First-principles data

We ran PBE on the (100) surface of LiFeF4 (space group Cmmm) (9.7 Å film) (remark: not the ground state) and found that its magnetic moment per atom is 0.8 μB per atom. When the (100) surface of tetragonal lithium iron arsenide (LiFeAs) (space group P4/nmm) (7.6 Å film) is calculated with PBE, the magnetic moment per atom is 0.6 μB per atom. When Cu2MnPtS4 (space group Fmm2) is calculated with PBE, the magnetic moment per atom is 0.2 μB per atom. We ran r2SCAN on the (100) surface of monoclinic RuCoGeSi (space group P2₁) (4.6 Å film) and found that its magnetic moment per atom is 0.3 μB per atom. When the (111) surface of cubic GdPt₃ (space group Pm3̄m) (11.8 Å film) is calculated with PBEsol, the magnetic moment per atom is 1.8 μB per atom. When L12 Ni₃Fe (space group Pm3̄m) is calculated with r2SCAN, the magnetic moment per atom is 1.3 μB per atom. As measured, Ni3Fe (Pm-3m) has a saturation moment per atom of 1.183 μB (magnetic induction). When inverse Heusler Mn₂RuSi (space group F4̄3m) is calculated with PBE (remark: doubtful), the magnetic moment per atom is 0.5 μB per atom. When the (101) surface of tetragonal KFe₂As₂ (space group I4/mmm) (3.6 Å film) is calculated with PBE, the magnetic moment per atom is 0.9 μB per atom.